{"formula": "orthorhombic ordered In0.5Al0.5P0.5As0.5", "sg": "Pmm2, no. 25", "xc": "PBE", "formation enthalpy [eV atom⁻¹]": -0.38}
{"formula": "rhombohedral RuTiO3", "sg": "R3c, no. 161", "case": "+2% [0001] uniaxial strain", "xc": "r²SCAN", "calculated E_g [eV]": 0.52}
{"formula": "cubic Sn5C3", "sg": "P-43m, no. 215", "xc": "LDA", "wavenumber of the lowest-lying optical phonon at the Brillouin zone centre (negative if imaginary) [1/cm]": 85.94}
{"formula": "WTaSTe3", "sg": "P3m1", "case": "at 2 GPa", "xc": "rev-vdW-DF2", "calculated E_g [eV]": 0.00}
{"formula": "GaCl2", "sg": "Pnna", "xc": "HSE06@PBE", "calculated E_g [eV]": 4.58}
{"formula": "cubic ScFe3C", "sg": "Pm-3m, no. 221", "case": "same cell size and shape as Fe3AlC", "xc": "PBEsol", "magnetic moment per atom [μB per atom]": 0.00}
{"formula": "C", "case": "sheet", "xc": "TPSS", "work function Φ [eV]": 4.14}
{"formula": "trigonal ordered CdS0.5Se0.5", "sg": "P3m1, no. 156", "case": "-0.5% (0001) biaxial strain", "xc": "PBE+D4", "average electron effective mass [m_e]": 0.08}
{"formula": "rhombohedral ordered Sc0.5In0.5N", "sg": "R-3m, no. 166", "xc": "PBE", "remark": "without LO-TO splitting", "maximum zone-center phonon frequency (no LO-TO splitting) [1/cm]": 594}
{"formula": "monoclinic Ga3AlSc2N6", "sg": "Cm, no. 8", "case": "at 3 GPa", "xc": "PET-OMAD-S (machine-learned potential)", "volume per atom [Å³/atom]": 9.8}
{"formula": "B2 nickel monoaluminide", "sg": "Pm-3m, no. 221", "case": "+0.5% (001) biaxial strain", "xc": "MACE-MPA-0 (machine-learned potential)", "total energy per atom referenced to zero strain [meV/atom]": 0.298, "mean in-plane stress σ_∥ (positive = tensile) [GPa]": 0.801}
{"formula": "Ni4SiGe3", "sg": "Pm", "case": "-1% biaxial strain in the (001) plane", "xc": "PBE", "remark": "doubtful", "total energy per atom referenced to zero strain [meV/atom]": 2.254}
{"formula": "rhombohedral Be2CsBO3F2", "sg": "R32, no. 155", "xc": "r²SCAN", "volume per atom [Å³/atom]": 13.6, "experiment": "volume 13.58 Å³/atom (293 K, diffraction)"}
{"formula": "trigonal Si6Ge5Sn", "sg": "P3m1, no. 156", "case": "+1% [0001] uniaxial strain", "xc": "GFN1-xTB (tight binding)", "density of states within about 0.4 eV of the Fermi energy [states/eV per atom]": 0.101}
{"formula": "tetragonal cadmium fluoride", "sg": "P42/mnm, no. 136", "case": "-1.2% (001) biaxial strain", "xc": "PBE", "calculated min. direct gap [eV]": 2.845, "experiment": "unstrained CdF2 (Fm-3m): smallest direct gap 8.4 eV"}
{"formula": "rhombohedral In4P2NSb", "sg": "R3m, no. 160", "case": "-0.5% (0001) biaxial strain", "xc": "WC", "calculated E_g [eV]": 0.00}
{"formula": "GaBAs2", "sg": "R3m", "case": "at 6 GPa", "xc": "PET-MAD-S 1.6 (machine-learned potential)", "volume per atom [Å³/atom]": 17.0}
{"formula": "orthorhombic Al3P2As", "sg": "Imm2, no. 44", "case": "+0.8% (001) biaxial strain", "xc": "PBE", "calculated E_g [eV]": 1.49}
{"formula": "monoclinic PbBaN2C2S2Cl2", "sg": "Pm, no. 6", "case": "-2.4% [010] uniaxial strain", "xc": "PBEsol", "distance from sulfur to the furthest atom in its first coordination sphere [angstrom]": 1.626, "average strain perpendicular to the loading direction [%]": 1.145}
{"formula": "silver", "xc": "PBE", "ν (Hill average)": 0.363, "longitudinal sound speed in the polycrystalline material [km/s]": 3.581, "polycrystalline transverse sound velocity [km/s]": 1.661, "θ_D from the mean sound velocity [K]": 213.1, "experiment": "Poisson's ratio 0.37 (fcc, annealed), longitudinal speed of sound 3650 m/s (298 K), transverse speed of sound 1.61 km/s (isotropic), Debye temperature 215 K (fcc, 298 K)"}
{"formula": "orthorhombic GeTiSe4", "sg": "Cmmm, no. 65", "xc": "rSCAN", "calculated E_g [eV]": 0.00}
{"formula": "mercuric iodide", "case": "two-dimensional crystal, same cell size and shape as CdI2", "xc": "HSE06", "calculated E_g [eV]": 2.18}
{"formula": "orthorhombic InLuO3", "sg": "Pnma, no. 62", "xc": "PBE", "density ρ [g/cm³]": 8.751, "average nearest-neighbour interatomic distance [angstrom]": 2.138, "unit cell dimension a [angstrom]": 5.710, "unit cell dimension b [angstrom]": 8.302, "c-axis lattice parameter [angstrom]": 5.408, "min. NN distance for In [angstrom]": 2.130, "experiment": "InLuO3 (P63cm): density 8.3 g/cm³"}
{"formula": "K2WCl6", "sg": "Fm-3m", "xc": "revPBE+SOC", "D(E_F) [states/eV per atom]": 1.683}